Computed values

We ran r2SCAN+rVV10 on La6OsI10 [P-1] and found that its maximum magnetic moment on an individual atom is 0.13 μ_B.

When TlGaTe2 [I4/mcm] is calculated with r2SCAN+rVV10, the incompressibility is 29 GPa.

We ran r²SCAN on Mn2PN4 [Fd-3m] and found that its mean atomic volume is 9 Å³ per atom.

We ran r²SCAN on LaMg6Zn3 [P6/mmm] (spin polarisation off) and found that its E_form is 0.0 eV atom⁻¹.

When NaGaH4 [Ama2] is calculated with r²SCAN, the density is 2.04 g cm⁻³, the energy relative to the most stable decomposition products is -28 meV/atom and the cohesive energy is 2.37 eV atom⁻¹.

When Ba3NiO4 [R3c] is calculated with r2SCAN+U, the mean atomic volume is 19 Å³ per atom.

Measurements on S2Br2 (Aea2) find a volume of 30.02 Å³/atom (diffraction). When S2Br2 [Aea2] is calculated with r2SCAN+rVV10, the mean atomic volume is 30 Å³ per atom.

As measured, CuH (P63mc) has a density of 6.38 g/cm³ (298 K). We ran r2SCAN+rVV10 on CuH [F-43m] (no spin) and found that its density is 6.91 g cm⁻³ and its cohesive energy is 3.12 eV atom⁻¹.

As measured, RbGeCl3 (P21/m) has an optical gap of 3.9 eV (powder, UV-visible absorption edge). We ran HSE on cubic perovskite RbGeCl3 and found that its theoretical minimum direct band gap is 1.12 eV.

When AgAsO3 [C2/m] is calculated with r²SCAN, the E_form is -1.0 eV atom⁻¹.

We ran PBEsol+U+V (U and V by linear response) on VSbO4 [I41md] (element: V) and found that its maximum local magnetic moment (PBEsol+U+V) is 1.54 μ_B.

We ran r²SCAN on TiFe5Si4 [I4/mmm] and found that its density is 6.90 g cm⁻³, its energy relative to the most stable decomposition products is 3 meV/atom, its cohesive energy is 5.05 eV atom⁻¹ and its DOS(EF) is 0.097 per eV per atom.

We ran r²SCAN on ScCo2CuSn2 [P-4m2] and found that its density is 7.31 g cm⁻³ and its cohesive energy is 3.97 eV atom⁻¹.

We ran r2SCAN+U+rVV10 on LuCoO3 [Pnma] and found that its E_form is -2.5 eV atom⁻¹.

We ran r²SCAN on Cs2Mg(TeO3)2 [P-3m1] and found that its optical dielectric constant calculated with r2SCAN is 3.17.

We ran r²SCAN on CaNi3Pt2 [P6/mmm] and found that its density is 10.87 g cm⁻³, its cohesive energy is 4.90 eV atom⁻¹ and its DOS(EF) is 0.775 per eV per atom.

When PtHg (P4/mmm) is measured, the volume is 16.88 Å³/atom (diffraction). We ran r²SCAN on L10 PtHg and found that its mean atomic volume is 18 Å³ per atom.

When Rb2CuCl4 [P21/c] is calculated with r2SCAN+rVV10, the density is 3.05 g cm⁻³, the energy relative to the most stable decomposition products is 51 meV/atom and the cohesive energy is 3.22 eV atom⁻¹.

When SrCaO2 [R-3m] (spin polarisation off) is calculated with GGA-PBE, the density is 4.20 g cm⁻³ and the cohesive energy is 5.25 eV atom⁻¹.

When CsMgAs [P4/nmm] is calculated with GGA-PBE, the net magnetization is 0.0 μB/atom.

We ran r²SCAN on Rh4TlAs3 [Imm2] and found that its E_form is -0.4 eV atom⁻¹.

When K2LiIrF6 [Fm-3m] is calculated with r²SCAN, the density is 4.96 g cm⁻³, the energy relative to the most stable decomposition products is -6 meV/atom and the cohesive energy is 4.14 eV atom⁻¹.

When Ho2ScGaO6 [C2/m] is calculated with the learned potential PET-OMat, at its own relaxed structure and not DFT's, the volume V after geometry optimisation with a machine-learned force field is 11.55 Å³ per atom, the formation energy from a machine learning potential at its own optimized geometries is -3.078 eV atom⁻¹ and the ΔE_MLIP vs. competing phases (all phases MLIP-relaxed) is 97 meV/atom.

We ran r²SCAN on YPt2SnSi [P4/nmm] and found that its net magnetization is 0.0 μB/atom.

We ran r²SCAN on CoO(OH) [Pnnm] and found that its theoretical minimum direct band gap is 1.69 eV.

We ran r²SCAN on Rb2NiF4 [I4/mmm] and found that its maximum magnetic moment on an individual atom is 1.69 μ_B, its μ0M is 0.00 T and its energy of the lowest non-ferromagnetic order relative to the ferromagnetic state is -70 meV per magnetic atom.

When CeB3C3 [Pm-3n] is calculated with r²SCAN, the maximum magnetic moment on an individual atom is 0.98 μ_B and the μ0M is 0.20 T.

When Ba4CaO5 [R-3m] is calculated with r2SCAN+rVV10, the net magnetization is 0.0 μB/atom.

We ran r2SCANh on LiMgSb [P63mc] and found that its theoretical minimum direct band gap is 2.44 eV, its density is 3.49 g cm⁻³ and its energy relative to the most stable decomposition products is 78 meV/atom.

We ran r²SCAN on Ba2TaReO6 [Fm-3m] and found that its density is 9.10 g cm⁻³, its energy relative to the most stable decomposition products is 99 meV/atom, its cohesive energy is 6.43 eV atom⁻¹ and its DOS(EF) is 0.12 per eV per atom.

When Cs4Al3F13 [P4/mmm] is calculated with DFT-LDA, the theoretical band gap is 6.2 eV.

We ran r²SCAN on CaWMoO7 [Pma2] and found that its net magnetization is 0.0 μB/atom.